Calculated properties

## monoclinic RaTaF7 (space group No. 11)
r²SCAN with spin–orbit coupling results
r2SCAN gap with the coupling: 6.39 eV

## hexagonal Hf2Zr3Ga3 (space group No. 193)
DFT-r2SCAN results
plasma frequency: 2.18 eV
rms Fermi velocity: 2.12 ×10⁵ m/s
resistivity times mean free path: 23.6 ×10⁻¹⁶ Ω m²
lowest plasma frequency: 1.99 eV
highest plasma frequency: 2.51 eV
resistivity times mean free path along best axis: 17.4 ×10⁻¹⁶ Ω m²

## Li2PaF6 (space group P-31m)
DFT-r2SCAN results
net magnetic moment: 0.11 μB per atom

## monoclinic ordered Zr0.5Ti0.5Se2 (space group No. 10)
r²SCAN+rVV10 results
bulk modulus: 36 GPa

## Bi2TeSI2 (space group Pm)
r²SCAN+rVV10 results
mean Bader basin volume (Bi): 25.2 Å³
mean Bader basin volume (Te): 43.7 Å³
mean Bader basin volume (S): 33.9 Å³
mean Bader basin volume (I): 46.0 Å³

## tetragonal Li2PaNpN4 (space group No. 119)
DFT-HSE06 results
calculated band gap: 2.13 eV

## La3Ni2Cu2Si4 (space group Immm)
DFT-r2SCAN results
formation energy: -0.72 eV per atom

## K2TeO4 (space group Fddd)
DFT-r2SCAN results
volume: 20.0 Å³ per atom
experiment: K2TeO4 (Pnma): volume = 18.52 Å³/atom (diffraction)

## monoclinic Pd2Pt3Cu3 (space group No. 12)
DFT-r2SCAN results
elastic constant (C46): 1.4 GPa

## monoclinic CH2ClHgN5 (space group No. 14)
r²SCAN+rVV10 results
mean Bader charge (Hg): 1.04 e
mean Bader charge (C): 1.68 e
mean Bader charge (N): -0.61 e
mean Bader charge (H): 0.49 e
mean Bader charge (Cl): -0.66 e

## SrPd4AlSn2 (space group R-3m)
DFT-r2SCAN results
mean Bader basin volume (Sr): 20.1 Å³
mean Bader basin volume (Pd): 22.4 Å³
mean Bader basin volume (Al): 6.7 Å³
mean Bader basin volume (Sn): 22.2 Å³

## MgMnB4 (space group Cmmm)
DFT-r2SCAN results
log moment slope with log volume: 1.82
hydrostatic bulk modulus: 190 GPa